crystal & symmetry & case & experiment & theory & remark & result \\
\hline
rhombohedral Al$_{5}$Ga$_{3}$P$_{7}$As & R3m & - & - & r2SCAN meta-GGA & - & calculated largest E$_{g}$ near the Fermi energy 1.778 eV; calculated energy gap between occupied and unoccupied states 1.778 eV \\
trigonal Mn$_{2}$GeI$_{6}$ & P$\bar{3}$1m & Cu$_\text{i}$ (q = 0), 27-atom cell & - & r²SCAN+rVV10 & not the ground state & calculated largest E$_{g}$ near the Fermi energy 1.143 eV; calculated energy gap between occupied and unoccupied states 0.660 eV \\
triclinic Zn$_{2}$Mg$_{2}$SeTe$_{3}$ & P1 & In$_\text{Mg}$ (next to 1 Se and 3 Te), 1 in 12 & - & HSE06 hybrid DFT & - & calculated largest E$_{g}$ near the Fermi energy 1.518 eV; calculated energy gap between occupied and unoccupied states 0.000 eV \\
chalcopyrite copper indium selenide & I$\bar{4}$2d & - & band gap 1.04 eV (chalcopyrite, single crystal, 300 K, spectroscopic ellipsometry) & HSE06 hybrid DFT & - & calculated largest E$_{g}$ near the Fermi energy 0.771 eV; calculated energy gap between occupied and unoccupied states 0.771 eV \\
hexagonal Ta$_{2}$SrBa$_{3}$O$_{9}$ & P6$_{3}$/m & S$_\text{O}$ (5-fold site), 1 in 18 & - & HSE06 hybrid DFT & - & calculated largest E$_{g}$ near the Fermi energy 4.293 eV; calculated energy gap between occupied and unoccupied states 4.293 eV \\
LiBaBO3 & P21/c & Ge substituting for B, 1 in 8 & - & r2SCAN meta-GGA & doubtful: the cell isn't fully relaxed & calculated largest E$_{g}$ near the Fermi energy 2.237 eV; calculated energy gap between occupied and unoccupied states 1.395 eV \\
post-titanite CaGe$_{2}$O$_{5}$ & - & Se$_\text{Ge}$ (6-fold site), 1 in 8 & - & WC & - & calculated largest E$_{g}$ near the Fermi energy 2.270 eV; calculated energy gap between occupied and unoccupied states 2.270 eV \\
orthorhombic TiHf$_{2}$SiO$_{8}$ & Cmm2 & V$_\text{O}$ (q = 0) (site 3 of 4), 24-atom cell & - & HSE06 hybrid DFT & doubtful & calculated largest E$_{g}$ near the Fermi energy 2.124 eV \\
Sn3Ge2Si7 & P3m1 & Pb substituting for Sn (site 3 of 3), 1 in 9 & - & HISS & - & calculated largest E$_{g}$ near the Fermi energy 0.888 eV; calculated energy gap between occupied and unoccupied states 0.888 eV \\
rhombohedral BiCa$_{2}$SbO$_{6}$ & R3 & Ca$_\text{Sb}$ (q = 0), 40-atom cell & - & r²SCAN0 & doubtful & calculated largest E$_{g}$ near the Fermi energy 2.134 eV \\
AlLiP$_{2}$S$_{6}$ & - & Te$_\text{P}$ in a sheet, 1 in 8 & - & HSE06 hybrid DFT & doubtful & calculated largest E$_{g}$ near the Fermi energy 1.267 eV \\
monoclinic niobium(V) oxytriiodide (NbOI$_{3}$) & C2 & Mo$_\text{Nb}$, 1 in 6 & - & rVV10 & - & calculated largest E$_{g}$ near the Fermi energy 0.532 eV; calculated energy gap between occupied and unoccupied states 0.532 eV \\
triclinic In$_{3}$P$_{2}$As & P1 & - & - & optB88-vdW & - & calculated largest E$_{g}$ near the Fermi energy 0.251 eV; calculated energy gap between occupied and unoccupied states 0.251 eV \\
monoclinic Zn$_{6}$S$_{5}$Se & Pm & V$_\text{S}$ (q = 0) (site 5 of 5), 24-atom cell & - & GGA-PBEsol & - & calculated largest E$_{g}$ near the Fermi energy 1.466 eV; calculated energy gap between occupied and unoccupied states 1.466 eV \\
orthorhombic strontium gallate (SrGa$_{2}$O$_{4}$) & Ama2 & O$_\text{i}$ (q = 0), 42-atom cell & undoped SrGa2O4 (phase not stated): optical gap 4.7 eV (optical absorption) & GGA-PBEsol & doubtful & calculated largest E$_{g}$ near the Fermi energy 1.905 eV \\
rhombohedral GdNaSe$_{2}$ & R$\bar{3}$m & S$_\text{Se}$, 25% S & - & DFT-LDA & - & calculated largest E$_{g}$ near the Fermi energy 1.128 eV; calculated energy gap between occupied and unoccupied states 1.128 eV \\
Gd2Si2O7 & C2/m & neutral O vacancy (site 3 of 3), 33-atom cell & - & HSE06 hybrid DFT & - & calculated largest E$_{g}$ near the Fermi energy 3.944 eV; calculated energy gap between occupied and unoccupied states 3.944 eV; cell spin magnetic moment 42 μ_B; largest local magnetic moment (spin contribution) 6.929 μ_B \\
alpha-bismuth(I) iodide & - & Sn$_\text{Bi}$ (site 2 of 4), 6.25% Sn & BiI (C2/m): band gap 0.17 eV (roughly, a direct gap, at 80 K, by angle-resolved photoemission, on a single crystal) & HSE06+D3(BJ) & - & calculated largest E$_{g}$ near the Fermi energy 0.418 eV; calculated energy gap between occupied and unoccupied states 0.418 eV; cell spin magnetic moment 1 μ_B; largest local magnetic moment (spin contribution) 0.256 μ_B \\
monoclinic VTi$_{2}$O$_{5}$ & C2/c & v$_\text{O}$ (q = 0) (next to 3 Ti and 1 V), 32-atom cell & - & HSE06 hybrid DFT & - & calculated largest E$_{g}$ near the Fermi energy 0.503 eV; calculated energy gap between occupied and unoccupied states 0.503 eV; cell spin magnetic moment 12 μ_B; largest local magnetic moment (spin contribution) 2.442 μ_B \\
monoclinic Al$_{2}$TiCl$_{8}$ & C2/c & Ta$_\text{Ti}$, 1 in 4 & - & DFT-LDA & - & calculated largest E$_{g}$ near the Fermi energy 0.697 eV; calculated energy gap between occupied and unoccupied states 0.000 eV \\
Ga4TeSeS2 & - & neutral S-on-Se antisite defect (S_Se) in a sheet, 32-site supercell & - & HSE06 hybrid DFT & - & calculated largest E$_{g}$ near the Fermi energy 2.430 eV; calculated energy gap between occupied and unoccupied states 2.430 eV \\
monoclinic HgNaCsTe$_{2}$ & C2/m & S$_\text{Te}$, 1 in 12 & - & HSE06 hybrid DFT & - & calculated largest E$_{g}$ near the Fermi energy 2.475 eV; calculated energy gap between occupied and unoccupied states 2.475 eV \\
monoclinic Al$_{2}$CaSiO$_{6}$ & Cc & Ni$_\text{Al}$ (6-fold site), 1 in 8 & - & HISS & doubtful & calculated largest E$_{g}$ near the Fermi energy 3.184 eV \\
defect stannite zinc selenogallate & - & - & band gap 2.44 eV (defective stannite, single crystal, 0 K, temperature-dependent optical absorption) & DFT-LDA & - & calculated largest E$_{g}$ near the Fermi energy 0.947 eV; calculated energy gap between occupied and unoccupied states 0.947 eV \\